Calculated properties

Compound	Space group	Case	Theory	Remark	Result	experiment
Sc2CuAl3	P-6m2, No. 187	-	HSE06	-	calculated bandgap 0.0 eV	-
CaMg2NSb	P4/mmm	-	PET-OMat-S+D3(BJ) (machine-learned potential)	-	lowest ω_opt(Γ) (< 0 if imaginary) 85.19 cm^-1	-
LaPt2Sn	R-3m	-	BLYP+SOC	doubtful: it includes the strain energy of another functional's geometry	ΔHf -0.8 eV/atom	-
ordered Mg0.75Zn0.25O	Pm-3m, No. 221	-1.5% axial strain in the [111] direction	r²SCANh	-	calculated bandgap 4.0 eV	-
Mg2SeTe	R-3m	-2.4% biaxial strain in the (0001) plane, other dimensions held	HSE06	-	calculated bandgap 1.0 eV	-
ordered Ti0.75Zr0.25	Cmmm, No. 65	-	PBEsol+DMFT	-	calculated bandgap 0.0 eV	Ti0.75Zr0.25 (alloy, α (hcp), P63/mmc): band gap 0 eV (a metal, no gap)
BaZn2Ni	R-3m, No. 166	-	MACE-MPA-0 (machine-learned potential)	-	ΔHf -0.2 eV/atom	-
ordered SnS1.5Te0.5	P-3m1, No. 164	-	HSE06+D3(BJ)	-	calculated bandgap 1.1 eV	-
ordered InAs0.75Sb0.25	R3m, No. 160	-	HSE06	-	atomic volume 30 Å^3/atom	-
Sr2Fe2OS2Cl2	I4/mmm, No. 139	-1% axial strain in the [001] direction	r²SCAN+SOC	-	magnetic moment per atom 0.9 μB per atom	-
ZrTaAlC	P63mc	-	r²SCAN+SOC	-	mean density of states in a window of roughly ±0.2 eV centred on EF 0.316 states/eV per atom	-
Ba2MnTeO6	Fm-3m, No. 225	(001) biaxial strain, ε = -1.5%	PBE0	not the ground state	magnetic moment per atom 0.5 μB per atom	-
BaAuCu	P-6m2, No. 187	-	BLYP	-	lowest ω_opt(Γ) (< 0 if imaginary) 72.44 cm^-1	-
ZnSb2	Immm, No. 71	-	HSE06	-	ΔHf 0.1 eV/atom	-
BaLiCu2	R3m, No. 160	-	SevenNet-l3i5 (machine-learned potential)	without LO-TO splitting	highest-frequency Γ mode without LO–TO splitting 364 cm^-1	-
KAsF6	R-3, No. 148	-1.5% axial strain in the [0001] direction	r2SCAN	-	strain-induced change in total energy 0.430 meV atom⁻¹; uniaxial stress σ (positive in tension) -0.693 GPa	-
KAlC2O6	R-3, No. 148	-	PBEsol	-	static dielectric constant ε0 6	-
Ga3BP3Bi	Amm2	-	PET-OMat-S (machine-learned potential)	-	ΔHf -0.1 eV/atom	-
ordered Cs0.5Rb0.5HI2	I422, No. 97	-	PBEsol	-	Debye characteristic temperature from elastic data 105.4 K	-
antiperovskite Ca3NBi	Pm-3m, No. 221	at 2 GPa	PBEsol	without LO-TO splitting	highest-frequency Γ mode without LO–TO splitting 318 cm^-1	-
chalcopyrite-type ZnSnP2	-	-	PBEsol on HSE06 bands + spin-orbit coupling	-	one-third of the trace of the electron mobility tensor at 300 K 3967 cm² V⁻¹ s⁻¹; electron mobility (⊥ c, 300 K) 4075 cm² V⁻¹ s⁻¹; electron mobility (∥ c, 300 K) 3751 cm² V⁻¹ s⁻¹; directionally averaged hole mobility at 300 K 248.2 cm² V⁻¹ s⁻¹; basal-plane hole mobility at 300 K 252.1 cm² V⁻¹ s⁻¹; μh along c at 300 K 240.5 cm² V⁻¹ s⁻¹	hole mobility 55 cm²/(V s) (chalcopyrite), hole mobility 55 cm²/(V s) (295 K)
AuAg4	I4/m, No. 87	at 5 GPa	PBEsol	-	mean density of states in a window of roughly ±0.2 eV centred on EF 0.257 states/eV per atom	-
CsRb2At3	P-3m1	-	MS0	-	hole effective mass (harmonic mean over directions) 1.122 m₀	-
FeAl	Imma, No. 74	(001) in-plane biaxial strain of +3%, no out-of-plane cell relaxation	LDA	-	calculated bandgap 0.0 eV	unstrained FeAl (Pm-3m): band gap 0 eV (metallic, no gap)
MgTlInCl4	Cm, No. 8	-	LDA	-	electron effective mass m* 0.81 m₀	-
KLi2Sb	R-3m, No. 166	-	PBEsol	-	Debye characteristic temperature from elastic data 253.6 K	-
NbAuLi	Cmme, No. 67	-	PBEsol	without LO-TO splitting	highest-frequency Γ mode without LO–TO splitting 363 cm^-1	-
BaGeF	R-3m, No. 166	-	PBEsol	-	ΔHf -2.2 eV/atom	-
BaCdCuAs2	I-4m2, No. 119	-	r²SCAN+SOC	-	atomic volume 24 Å^3/atom	-
Ca2LaFeO6	Fm-3m, No. 225	-	HSE06	not the ground state; without LO-TO splitting	highest-frequency Γ mode without LO–TO splitting 787 cm^-1	-
MnHfBr6	R-3, No. 148	keeping the MnPtBr6 lattice	HSE06	-	largest atomic spin magnetic moment 4.629 μ_B	-
InSb	-	+3.6% axial strain in the [110] direction	SCAN	-	atomic volume 35 Å^3/atom	unstrained InSb (F-43m): volume 34.12 Å³/atom (diffraction)